First-principles data

At the DFT (PBEsol) level, fcc silver (uniaxial [110] strain of +2%) shows a density of states within about 0.2 eV of the Fermi level of 0.264 states/eV per atom, a mean Fermi velocity of 14.16 10⁵ m/s, a Drude plasma energy (mean over directions) of 9.192 eV, a resistivity times mean free path, ρλ (mean over directions) of 8.360 10⁻¹⁶ Ω m², an energy relative to the unstrained cell of 1.371 meV/atom and a uniaxial stress, positive in tension of 1.827 GPa. In the lab, unstrained Ag (Fm-3m) shows a plasma energy of 9.1 eV (300 K, infrared Drude fit).

According to optB88-vdW, BaSiF6 (barium fluorosilicate) [Fm-3m, no. 225] has a volume of 19.9 Å³/atom. In experiments on BaSiF6 (R-3m), the volume is 13.08 Å³/atom (diffraction).